First-principles data

L21 InMnNi₂
functional: HSE
a: 6.116 Å
experiment: a = 6.069 Å (cubic L2_1 austenite, powder, 300 K, XRD)

La10OSe14 (I41/acd)
functional: revPBE+D3
a: 15.744 Å
c-axis length: 20.836 Å
experiment: a = 15.92, c = 21.065 Å (293 K, diffraction)

nickel subsulfide (R32, no. 155)
functional: rev-vdW-DF2
a: 5.703 Å
c-axis length: 7.066 Å
experiment: a = 5.746, c = 7.134 Å (heazelwoodite, rhombohedral)

szomolnokite (FeSO₄·H₂O)
functional: r²SCAN+U
a: 6.983 Å
unit-cell parameter b: 7.675 Å
c-axis length: 7.635 Å
lattice angle β: 116.04 deg
experiment: a = 7.086, b = 7.55 Å (295 K, synchrotron powder X-ray diffraction, on the paper's own axes)